Computed values

AlGa₃As₂Sb₂ (R3m, No. 160), [11̄00] axis strained uniaxially by +1% | MACE-MPA-0 (machine-learned potential) | strain energy 0.561 meV atom⁻¹ | uniaxial stress σ (positive in tension) 0.675 GPa
baddeleyite-type NbNO (P21/c) | MACE-MPA-0 (machine-learned potential) | volume 11.1 Å^3/atom [measured: volume = 10.65 Å³/atom (diffraction)]
TlSe₃Cl (R3m, No. 160) | DFT (PBEsol) (remark: doubtful) | average ε_∞ 7.407 | mean long-wavelength refractive index 2.721
B2 KH | DFT (PBEsol) | calculated energy band gap 2.04 eV
TaRhCo (P63/mmc) | DFT (PBEsol) | volume 13.5 Å^3/atom
InTi₂O (P6₃/mmc, No. 194) | r2SCAN meta-GGA | mass per unit volume 6.610 g/cm^3 | mean nearest-neighbour (NN) spacing 2.335 Å | cell parameter a 3.024 Å | cell length c 14.37 Å | average distance from the O site to its 6 nearest neighbors 2.133 Å
Sc₃La₂P₄As (Imm2, No. 44), under biaxial strain of +1.6% in the (010) plane | CHGNet 0.3.0 (machine-learned potential) (remark: without LO-TO splitting) | highest optical phonon frequency at Γ 244 cm-1
AlGaB₂N₄ (R3m, No. 160), +2% biaxial (0001) strain at constant perpendicular cell length | PET-MAD-S 1.6 (machine-learned potential) | strain energy 12.26 meV atom⁻¹ | average in-plane normal stress (+ tensile, − compressive) 11.22 GPa